Calculated properties

Q: What does HSE06@PBE give for a freestanding sheet of Janus SnSSe (P3m1) (1 monolayer)?
A: The computed band gap is 1.6 eV.
Experiment gives SnSSe (alloy, P-3m1) a band gap of 1.59 eV (nanostructure, diffuse reflectance).

Task: estimate the HSE06 result for the (001) monoclinic ordered Zr$_{0.5}$Ti$_{0.5}$O$_2$ surface (P2$_1$) (slab thickness = 10.3 Å).
Answer: computed band gap 3.9 eV
Measurements on bulk Zr0.5Ti0.5O2 (alloy, Pbcn) find a band gap of 3.65 eV (diffuse reflectance at room temperature).